Q: What does HSE06@PBE give for In2AlGaO6 (P-6m2)?
A: The theoretical width of the largest electronic gap close to EF is 3.480 eV and the theoretical energy separation between the highest filled and lowest empty states is 3.480 eV.

Task: estimate the HSE06@PBE result for hexagonal perovskite CsMgCl3(11-20) surface (7.5 Å thick film).
Answer: ionisation energy 7.80 eV

Q: What does LDA give for Bi substituting for Sb (next to 8 Cu and 4 Ni) in Ni3Cu3Sb2 (P-4m2) (1 in 8)?
A: The mean density of states in a window of roughly ±0.4 eV centred on EF is 0.547 states/eV per atom.

Task: estimate the PET-OMat-S (machine-learned potential) result for Mo6MnFeAl4 (I4mm).
Answer: bulk modulus 176 GPa

Experiment gives ZrO2 (phase not stated) an electron affinity of 2.07 eV.
Task: estimate the PBEsol result for monoclinic ZrO2(001) surface (P2_1/c) (5.2 Å thick film).
Answer: EA 3.19 eV

Task: estimate the HSE06@PBE result for a N_i[0] center in beta-Si3N4 (28-atom simulation cell).
Answer: theoretical energy separation between the highest filled and lowest empty states 2.212 eV, total magnetization of the cell 1 Bohr magnetons and maximum spin magnetic moment on a single atom 0.162 Bohr magnetons

Experiment gives undoped HfSiO4 (amorphous) a band gap of 6.0 eV.
Q: What does MS2 give for B substituting for Si in HfSiO4 (F-43m) (1 in 4)?
A: The theoretical width of the largest electronic gap close to EF is 4.690 eV and the theoretical energy separation between the highest filled and lowest empty states is 0.000 eV.

Experiment gives CuAsS (Pnma) a volume of 19.37 Å³/atom (diffraction).
Task: estimate the PBEsol result for lautite (CuAsS) (Pnma).
Answer: atomic volume 19.4 Å^3/atom

Task: estimate the PBE+D3(BJ) result for Pb substituting for Al (site 2 of 2) in Na2AgAl3O6 (C2/m) (1 in 12).
Answer: theoretical width of the largest electronic gap close to EF 1.233 eV and theoretical energy separation between the highest filled and lowest empty states 0.000 eV

Task: estimate the PBEsol result for TeSe5 (P1).
Answer: mass density 5.755 g/cm³, average nearest-neighbor distance ⟨dNN⟩ 2.488 Å, lattice parameter along the a axis 4.076 Å, b-axis lattice constant 6.628 Å, cell length c 6.651 Å and average distance between Te and its 2 nearest neighbours 2.632 Å

Q: What does EAM (force field) give for Co3Pd4 (C2/m)?
A: The bulk modulus is 194 GPa.

In experiments on TaN (phase not stated), the work function is 4.3 eV (film, approximate, gate metal).
Task: estimate the PBE result for epsilon-TaN(10-10) surface (P-62m) (7.4 Å thick film).
Answer: E_vac − EF 4.29 eV

Task: estimate the LDA result for Sn2SiGeO8 (Immm).
Answer: heat of formation -2.25 eV/atom

Q: What does MACE-MPA-0 (machine-learned potential) give for HfRe2(10-10) surface (P6_3/mmc) (9.0 Å thick film)?
A: The specific surface energy is 2.66 J/m^2.

Task: estimate the LDA result for the (110) surface of chalcopyrite ZnGeAs2 (I-42d) (7.9 Å film).
Answer: average nearest-neighbor distance ⟨dNN⟩ 2.383 Å, extent of the slab's atomic coordinates along the surface normal 6.648 Å and closest atom–atom distance 2.331 Å

Q: What does PBE+D3(BJ) give for B substituting for C in alpha-cristobalite-like CO2 (P41212) (12.5% B) (remark: doubtful: the moment doesn't fit the electron count, so bands are partly filled on this k-mesh)?
A: The total magnetization of the cell is 0.637 Bohr magnetons and the maximum spin magnetic moment on a single atom is 0.052 Bohr magnetons.

Task: estimate the HSE06 result for a 2D sheet of FeC2N2Te2 (C2/m) (2 ML) (remark: doubtful).
Answer: theoretical minimum direct energy gap 2.835 eV

Q: What does PET-OMat-S (machine-learned potential) give for a 2D sheet of NbSnSeS3 (Pm) (thickness 1 layer) (remark: doubtful: it includes the strain energy of another functional's geometry)?
A: The heat of formation is -0.60 eV/atom.

Q: What does PBE give for PbZrSn2O8 (Cmm2)?
A: The electron band mass is 0.26 m_e.

Task: estimate the PBE+D3(BJ) result for WMo2S6 (Cm).
Answer: heat of formation -1.00 eV/atom

Task: estimate the PBE result for Cu2GaAlO4(11-20) surface (P-3m1) (7.4 Å thick film).
Answer: EA 3.86 eV

Task: estimate the MACE-MPA-0 (machine-learned potential) result for ScAlInN3 (Cc).
Answer: bulk modulus 128 GPa

Task: estimate the LAK result for Ge2Bi2Te5 (Cm) (remark: doubtful).
Answer: theoretical energy band gap 0.29 eV

Task: estimate the PBEsol result for TaNbC2 (P-6m2) (remark: without LO-TO splitting).
Answer: highest optical phonon frequency at Γ 695 cm-1